Computed values

AgAlO₂ (silver aluminium oxide) in P6₃/mmc was studied in DFT (LDA), where its calculated band gap equals 1.67 eV. In the lab, AgAlO2 (β, cristobalite type) shows a band gap of 2.95 eV.
Within PBE0-1/3+SOC, hexagonal diamond elemental silicon in P6₃/mmc is found to have a calculated band gap of 2.00 eV. In experiments on it, the band gap is 1.2 eV (4-layer polytype, optical transmission).
Within DFT-HSE06, ordered Al₀.₅In₀.₅N in P4̄m2 is found to have a calculated band gap of 2.25 eV. In experiments on Al0.5In0.5N (alloy, wurtzite, P63mc), the optical gap is 2.56 eV (film, sputtered on sapphire, degenerate n-type 10^20-10^21 cm-3, Burstein-Moss shifted).
HfMoN₂ in P6̄ was studied in DFT-HSE06, where its calculated band gap equals 0.00 eV.
Hg₃Te₂I₂ in I2₁3 was studied in DFT-r2SCAN, where its calculated band gap equals 2.04 eV. Measurements on Hg3Te2I2 (C2/c) find a band gap of 1.93 eV (direct).
In2NP in P3m1 (at 0.5 GPa) was studied in PBE0, where its calculated band gap equals 0.41 eV.
Within DFT-r2SCAN, Ba₃VSe₅ in I4/mcm is found to have a calculated band gap of 0.00 eV.
Within DFT-PBEsol, ScIrCoIn in F-43m is found to have a calculated band gap of 0.00 eV.
Within WC, BaNi2Si2N in I4/mmm is found to have a calculated band gap of 0.00 eV.
scheelite-type lead(II) tungstate in I4₁/a (C2/c before relaxation) was studied in DFT-HSE06, where its calculated band gap equals 4.43 eV. Measurements on it find a band gap of 4.7 eV (thermoluminescence and photocurrent).
Within WC, Sc2ZnAl in P4/mmm (+2% biaxial strain in the (110) plane) is found to have a calculated band gap of 0.00 eV.
Ti₃Te₅Se in R3 was studied in vdW-DF-cx, where its calculated band gap equals 0.00 eV.
Within DFT-PBEsol, HfTaV₄ in F4̄3m is found to have a calculated band gap of 0.00 eV.
Within HSE06+D3, SiCl₄ (silicon(IV) chloride) in I4̄2m is found to have a calculated band gap of 7.21 eV.
Within DFT-r2SCAN, Ba₂PdSe in R3̄m is found to have a calculated band gap of 1.10 eV.
KRhTeSe in R3m was studied in DFT-HSE06, where its calculated band gap equals 1.45 eV.